Simulation summary

DFT (PBE) run on NiSi2 on Si, type A, Ir first, 1/3 Al in plane 0, doped to 3 × 10²⁰ cm⁻³ finished: work of separation = 2.30 J/m²
r²SCAN+rVV10 run on InSbO4 [P-421m] finished: volume = 12.1 Å³ per atom
r²SCAN+rVV10 run on NiSbS [P213], (100) surface, no spin finished: work function = 4.81 eV
r2SCAN meta-GGA run on InHf2SbO8 [C2/m] finished: density = 8.05 g/cm³, energy above competing phases = 20 meV/atom, cohesive energy = 6.11 eV/atom
r2SCAN meta-GGA run on Mg2AlO2(BO3) [P2/m] finished: density = 3.43 g/cm³, energy above competing phases = 9 meV/atom, cohesive energy = 6.06 eV/atom
r2SCAN meta-GGA run on KLaO2 [R-3m] finished: formation energy = -2.88 eV per atom
r²SCAN+rVV10 run on half-Heusler TiPtSn finished: volume = 19.6 Å³ per atom [experiment: volume = 19.48 Å³/atom (diffraction)]
PBE0 run on MgV2O6 [C2/m] finished: volume = 13.2 Å³ per atom [experiment: volume = 11.28 Å³/atom (diffraction)]
PET-MAD, on a structure that it relaxed and DFT didn't run on MgRh6P4(10-11) surface [P-6m2] finished: adsorption energy of N by a learned potential, which relaxed the structure = 0.62 eV, adsorption energy of O by a learned potential, which relaxed the structure = 0.19 eV, adsorption energy of N less that of O by a learned potential, which relaxed the structure = 0.43 eV
PET-MAD run on Mo2BC(010) surface [Cmcm] finished: adsorption energy of whole N2 by a learned potential, which relaxed the structures = -0.47 eV
PBEsol run on Cu: the Cu(111) surface with 1 F and 2 S added, structure 3fd998 finished: energy from the start = 0.52 eV
r²SCAN+U run on Mn2FeNbO6 [R3] finished: density = 5.27 g/cm³